First-principles data

Calculations on Ga3As2Sb (space group Imm2) (in the unit cell of In3As2Sb) with PET-OMAD-S (machine-learned potential) yield a shear modulus (VRH average) of 25.79 GPa, a Young's modulus (Voigt–Reuss–Hill average) of 52.27 GPa, a VRH Poisson's ratio of 0.013, a longitudinal wave speed cL in a polycrystal of 3.447 km/s, a speed of sound (shear waves, polycrystal) of 2.421 km/s and an elastic-constant Debye temperature TD of 251.1 K.

With MACE-MPA-0+D3(BJ) (machine-learned potential), we obtain for Mg3CdZn2O6 (space group P3m1) a stiffness matrix element C44 of 29.28 GPa, a VRH Poisson's ratio of 0.359, a longitudinal wave speed cL in a polycrystal of 6.113 km/s, a speed of sound (shear waves, polycrystal) of 2.867 km/s and an elastic-constant Debye temperature TD of 412.4 K.

Calculations on LiGaAsCl (space group I2_12_12_1) (biaxially strained by +1% in the (010) plane) with DFT (PBE) (remark: doubtful) yield a frequency of the lowest Γ-point optical mode (negative values denote imaginary frequencies) of 54.23 1/cm.

With GW (G0W0@PBEsol), we obtain for ScInN2 (space group R-3m) (biaxially strained by +3.6% in the (0001) plane) a theoretical E_gap of 2.39 eV.

With DFT (PBE), we obtain for hcp Ag (space group P6_3/mmc) (uniaxial [0001] strain of +1%) a frequency of the lowest Γ-point optical mode (negative values denote imaginary frequencies) of 62.50 1/cm.

Calculations on HInO2 (space group Pmn21) (at 10 GPa) with MACE-MPA-0 (machine-learned potential) yield a volume per atom of 9.7 Å³/atom. As measured, HInO2 (Pmn21) at ambient pressure has a volume of 9.80 Å³/atom (diffraction).

With DFT (PBEsol), we obtain for CrNbCSi (space group R3m) ((0001) in-plane biaxial strain of +2%, no out-of-plane cell relaxation) a magnetic moment per atom of 0.17 μB per atom.

With MACE-MPA-0 (machine-learned potential), we obtain for Mn6PtNi (space group P4/mmm) a shear modulus (VRH average) of 88.22 GPa, a Young's modulus (Voigt–Reuss–Hill average) of 211.4 GPa, a stiffness matrix element C11 of 186.6 GPa, a stiffness matrix element C12 of 74.52 GPa, a stiffness matrix element C13 of 88.27 GPa and a stiffness matrix element C33 of 174.7 GPa.